First-principles data

CrCu<sub>2</sub>Cl<sub>6</sub> (R3, no. 146) by r2SCAN+rVV10 (remark: doubtful) -> volume 21 Å³ per atom
ordered Sn<sub>2.5</sub>Si<sub>1.5</sub>Pb (Imm2, no. 44), under biaxial strain of +1% in the (001) plane, other dimensions fixed by r2SCAN -> nearest-neighbor distance averaged over all atoms 2.706 angstrom, min. Sn–1NN distance 2.649 angstrom, maximum distance from Sn to its first-shell neighbors 2.892 angstrom
PdNiFe<sub>2</sub> (P4/mmm, no. 123) by r2SCAN (remark: doubtful) -> Fermi velocity averaged over the Fermi surface 5.014 10⁵ m/s
ZnCu<sub>2</sub>Cl<sub>4</sub> (I-42m, no. 121) by MACE-MPA-0 (machine-learned potential) -> volume 23 Å³ per atom
Ga<sub>2</sub>CuIr<sub>2</sub>CrTi<sub>2</sub> (P-4m2, no. 115) by v2-sregTM -> DOS near E<sub>F</sub> (about ±0.2 eV) 0.494 states/eV per atom, DOS spin polarization near E<sub>F</sub> -34.94 %, largest single-site spin moment (m<sub>max</sub>) 1.641 μ_B
Al<sub>3</sub>In<sub>4</sub>P<sub>4</sub>As<sub>3</sub> (R3m, no. 160), external pressure of 1.5 GPa by PBEsol -> calculated lowest direct bandgap 0.831 eV
TaKSe<sub>2</sub> (P6<sub>3</sub>/mmc, no. 194) by LDA (remark: without LO-TO splitting) -> highest optical phonon frequency at Γ 274 1/cm
C<sub>2</sub>H<sub>8</sub>ClNOPb (P-1, no. 2) by HSE06+D3(BJ) -> calculated lowest direct bandgap 3.647 eV, modulus of rigidity (Hill average) 3.32 GPa, modulus of elasticity (Hill average) 8.66 GPa, ν<sub>H</sub> 0.302
PbSnIn<sub>2</sub>Au<sub>8</sub>Sb<sub>4</sub> (Cmmm, no. 65) by PBEsol -> volume 23 Å³ per atom
Hg<sub>5</sub>CdS<sub>5</sub>Se (P3m1, no. 156) by r2SCAN (remark: without LO-TO splitting) -> highest optical phonon frequency at Γ 285 1/cm
AgF, sheet, biaxial strain ε<sub>∥</sub> = +1% by r2SCAN -> CBM depth below vacuum 5.2 eV
Cr5Se4 (I4/m) by PBEsol -> DOS near E<sub>F</sub> (about ±0.2 eV) 0.989 states/eV per atom
PdPbI6 (R-3m), -0.75% biaxial strain in the (0001) plane by r2SCAN (remark: doubtful: the k-mesh, or the interpolation on it, may be too coarse) -> DOS near E<sub>F</sub> (about ±0.2 eV) 0.406 states/eV per atom
AuBa<sub>2</sub>P (R3m, no. 160) by N12 -> volume 36 Å³ per atom
W<sub>2</sub>V<sub>5</sub>Ti (I4/mmm, no. 139) by MACE-MPA-0 (machine-learned potential) (remark: without LO-TO splitting) -> highest optical phonon frequency at Γ 274 1/cm
6H-ZnS, (10-10) in-plane biaxial strain of +1% by Stillinger-Weber (force field) -> volume 20 Å³ per atom [measured: unstrained ZnS (8-layer polytype, P63mc): volume 19.71 Å³/atom (diffraction)]
Hg<sub>4</sub>PbCdSe<sub>2</sub>Te<sub>4</sub> (C2, no. 5) by r2SCAN (remark: doubtful) -> effective mass of electrons 0.73 m_e
Mg<sub>2</sub>PbSnSe<sub>2</sub>Te<sub>2</sub> (P3m1, no. 156), (0001) in-plane biaxial strain of -2% by HSE06 -> calculated band-gap energy 1.4 eV
TaNb3W2Mo6 (Immm), at 3 GPa by r2SCAN -> lattice parameter a 4.530 angstrom, unit-cell edge length b 8.962 angstrom, unit cell dimension c 9.574 angstrom, theoretical density 11.99 g/cm³, nearest-neighbor distance averaged over all atoms 2.738 angstrom, min. Nb–1NN distance 2.735 angstrom
PbPtZr (F-43m, no. 216) by PET-OMAD-S (machine-learned potential) (remark: without LO-TO splitting) -> highest optical phonon frequency at Γ 173 1/cm
Rh<sub>3</sub>Cr (Pm-3m, no. 221), (001) in-plane biaxial strain of -2% by LDA -> DOS near E<sub>F</sub> (about ±0.2 eV) 0.878 states/eV per atom, Fermi velocity averaged over the Fermi surface 4.966 10⁵ m/s, DOS spin polarization near E<sub>F</sub> 38.48 %, largest single-site spin moment (m<sub>max</sub>) 1.288 μ_B, spin-orbit-induced magnetic anisotropy energy (positive for an easy axis) 0.000 meV/atom, magnetocrystalline anisotropy energy per unit volume (positive values favor an easy axis) 0.002 MJ/m³
Mn<sub>2</sub>Au<sub>5</sub>Sb (I4/mmm, no. 139) by PBEsol+DMFT -> calculated band-gap energy 0.0 eV
ZnKRbTe (F-43m, no. 216) by optB88-vdW -> volume 37 Å³ per atom
VInCd<sub>2</sub>As<sub>4</sub> (I-4, no. 82), (001) in-plane biaxial strain of +0.75% by HSE03 (remark: doubtful: the k-points may have missed a band edge, or a crossing of bands) -> calculated lowest direct bandgap 0.841 eV